Calculated properties

According to DFT (r2SCAN), body-centered cubic rhenium has a calculated energy band gap of 0.00 eV. Measurements on Re (P63/mmc) find a band gap of 0 eV (a metal, no gap).
At the r2SCAN+U with independent particles and HSE06's gap level, βII-lithium cobalt silicate (gap: HSE06, wavelength: 589, thickness: 500) shows an optical absorption coefficient α at 589 nm of 0.00 per μm, a photovoltaic efficiency limit for an absorber thickness of 500 nm of 0.0 %, a high-frequency dielectric constant ε∞ in the independent-particle approximation of 2.83 and a V-number of 51.7.
According to HSEsol, Cs12BiHg12Sb11Se36 (Cm) has a calculated band gap in the presence of spin-orbit coupling of 1.32 eV, a density ρ of 6.07 g cm⁻³ and an energy above the convex hull of competing phases of 32 meV per atom.
According to DFT (r2SCAN), the (11-26) surface of Ti3O (P312) has a surface energy per unit area of 2.20 J/m2.